Simulation summary

Compound; Symmetry; Case; Functional; Remark; Result; observed
Co16Mn7TiSi8; No. 225; -; r2SCAN meta-GGA; -; "G 128 GPa; modulus of elasticity in tension 324 GPa"; -
ZrCoNi2P; Cmce; -; r²SCAN+rVV10; -; "mass density 7.89 g/cm³; energy relative to competing phases 58 meV atom⁻¹; cohesive energy Ec 5.59 eV atom⁻¹; D(EF) 0.62 per eV per atom"; -
NaCrTe2; P-3m1; (01-13) surface; r2SCAN meta-GGA; -; surface energy γ 0.43 J m⁻²; -
BiCu8; No. 143; -; r2SCAN meta-GGA; -; atomic volume 14.2 Å3/atom; -
GaZnON; No. 26; -; HSE06 hybrid DFT; -; computed band-gap energy 1.79 eV; -
Bi2ZnZrO6; P21/c; -; r²SCAN+rVV10; -; atomic volume 13.0 Å3/atom; -
magnesium silicofluoride (MgSiF6); No. 148; -; r2SCAN meta-GGA; -; bulk modulus B 33 GPa; -
BeCd2O3; No. 29; -; r2SCAN meta-GGA; -; "mass density 7.03 g/cm³; energy relative to competing phases 33 meV atom⁻¹; cohesive energy Ec 4.21 eV atom⁻¹"; -
W2Fe2O9; No. 15; -; HSE06 hybrid DFT; -; magnetic moment per atom 0.00 μB/atom; -
Zr3Cu5; C2/c; -; r2SCAN meta-GGA; the magnetic order is undecided; "maximum local magnetic moment 0.20 μB; saturation magnetisation μ_0M_s 0.00 T; Fermi-level spin polarization magnitude 0.00 %; energetic preference for ferromagnetism over the lowest-lying alternative ordering -2 meV per magnetic atom"; -
Rb2CrCl5·H2O; No. 62; -; r²SCAN+U; -; atomic volume 22.4 Å3/atom; volume = 21.66 Å³/atom (168 K, diffraction)
VGa3O6; No. 22; -; r²SCAN+U; -; "mass density 5.55 g/cm³; energy relative to competing phases 15 meV atom⁻¹"; -
MoFrO3F; No. 100; -; r²SCAN+rVV10; -; atomic volume 17.0 Å3/atom; -
(011) Ru2FeMnSc2 surface; No. 40; -; r2SCAN meta-GGA; -; surface energy γ 1.82 J m⁻²; -
Fe6Sc3YSi2; No. 156; -; r2SCAN meta-GGA; -; formation enthalpy -0.38 eV atom⁻¹; -
Zr3HfTh2Se6S6; No. 2; -; HSE06 hybrid DFT; -; "computed smallest direct gap 1.41 eV; computed Eg^SOC 1.18 eV"; -